compound & symmetry & case & method & calculated bandgap [eV] & expt. \\
\hline
cubic inverse perovskite Ca3GeO & - & at p = 3 GPa & B3LYP & 0.96 & Ca3GeO (Imma) at ambient pressure: band gap = 0.8 eV (powder, diffuse reflectance) \\
Sn2TiPtSe8 & P2/m & at p = 2 GPa & r2SCAN+rVV10 & 0.00 & - \\
SnSi3 & P-4m2 & - & HSE06@PBE & 0.71 & - \\
MoPt5Cu4 & P4/mmm & - & SOGGA & 0.00 & - \\